When InGaAl2N4 (Cm) (+1% biaxial strain in the (001) plane) is calculated with GGA-PBEsol, the cell length a is 12.02 angstrom, the lattice parameter b is 3.255 angstrom, the c-axis length is 5.586 angstrom, the crystallographic density D_x is 5.084 g/cm^3, the average distance from each atom to its closest neighbor is 1.936 angstrom and the shortest Al–neighbor distance in the first coordination shell is 1.879 angstrom.
We ran GGA-PBEsol on a sheet of HgAu2SiS4 and found that its valence band maximum below the vacuum level is 5.3 eV.
We ran LDA on Sc2PtZn (Fm-3m) and found that its theoretical electronic band gap is 0.0 eV.
We ran PET-MAD-S 1.6 (machine-learned potential) on ordered HgS0.75Te0.25 (I-42m) ((001) in-plane biaxial strain of +2.4%, no out-of-plane cell relaxation) and found that its energy relative to the unstrained structure is 9.775 meV/atom and its half-trace of the in-plane stress tensor (compression negative) is 2.201 GPa.
When SrPtSb (P-6m2) is calculated with GGA-PBE, the density of states within about 0.2 eV of the Fermi energy is 0.507 states/eV per atom and the average electron speed at the Fermi level is 5.980 10⁵ m/s.
We ran SevenNet-0 (machine-learned potential) on tetragonal BTO (uniaxially strained by -4.5% along [001]) and found that its cell volume per atom is 13 A^3/atom. Measurements on unstrained BaTiO3 (P4mm) find a volume of 12.86 Å³/atom (diffraction).
We ran GGA-PBE on MnVO4 (Cmmm) ((001) biaxial strain, ε = -2%) and found that its net magnetization is 0.6 Bohr magnetons per atom.
We ran r²SCAN on Ir3Al4 (C2/m) and found that its density of states within about 0.2 eV of the Fermi energy is 0.405 states/eV per atom.